{"formula": "W2MoO9", "sg": "Cmmm, no. 65", "case": "P = 5 GPa", "xc": "GGA-PBE", "remark": "doubtful", "mean electron effective mass [electron masses]": 0.23}
{"formula": "W3Re", "sg": "Immm, no. 71", "case": "ε_[001] = +1.5%, uniaxial", "xc": "GGA-PBEsol", "longest distance from Re to its first shell of neighbours [Å]": 2.762, "mean transverse strain [%]": -0.425}
{"formula": "GaAl3P2As2", "sg": "Pm", "case": "+2.4% uniaxial strain along [001]", "xc": "GLLB-SC", "hole mass (harmonic mean over directions) [m_e]": 0.300}
{"formula": "HgBe3S2Se2", "sg": "Pmm2, no. 25", "case": "+1% equibiaxial strain in (010)", "xc": "HSE06@PBE", "theoretical band gap [eV]": 2.35}
{"formula": "CdZnS2", "sg": "P3m1", "case": "+2% uniaxial strain along [0001]", "xc": "PBE+D3+U", "theoretical smallest direct gap [eV]": 1.349}
{"formula": "InAlSb2", "sg": "P-4m2, no. 115", "case": "-0.75% equibiaxial strain in (001)", "xc": "HSE", "theoretical band gap [eV]": 1.40}
{"formula": "Zn2SeTe", "sg": "R3m, no. 160", "xc": "AM05", "volume [Å³ per atom]": 26.1}
{"formula": "Ga4AsSb3", "sg": "R3m, no. 160", "xc": "GGA-PBE", "volume [Å³ per atom]": 28.7}
{"formula": "Zr4CN2", "sg": "I4/mmm, no. 139", "xc": "LDA", "theoretical band gap [eV]": 0.00}
{"formula": "Hg5STe4", "sg": "R3m, no. 160", "xc": "MACE-MPA-0 (machine-learned potential)", "bulk modulus [GPa]": 37}
{"formula": "Li2Be2CTe", "sg": "P4mm", "case": "at 15 GPa", "xc": "r²SCAN+D3(BJ)", "density of states within about 0.2 eV of the Fermi level [states/eV per atom]": 0.165}
{"formula": "Cu2GeSe3", "sg": "Cc, no. 9", "xc": "LDA", "remark": "doubtful: it includes the strain energy of another functional's geometry", "formation energy [eV per atom]": -0.22, "lab value": "formation enthalpy -173.9 kJ/mol (powder, 298 K, EMF with a solid Cu+ electrolyte)"}
{"formula": "K2NiF4-type Sr2ZrO4", "case": "P = 4 GPa", "xc": "GGA-PBE", "lattice constant a [Å]": 4.106, "lattice constant c [Å]": 12.68, "density [g/cm³]": 5.135, "mean distance to the nearest neighbour [Å]": 2.158, "mean distance from the Zr site to its 6 nearest neighbours [Å]": 2.071}
{"formula": "Si2GeO6", "sg": "C2, no. 5", "case": "ε_[010] = +0.5%, uniaxial", "xc": "optB88-vdW", "mean electron effective mass [electron masses]": 0.53}
{"formula": "CsSnClIBr", "sg": "P4/mmm", "case": "-1.2% uniaxial strain along [100]", "xc": "GGA-PBE", "remark": "doubtful", "energy relative to the unstrained cell [meV/atom]": 0.839}
{"formula": "YTlO3", "sg": "R32", "xc": "GGA-PBE", "hole mass (harmonic mean over directions) [m_e]": 1.906}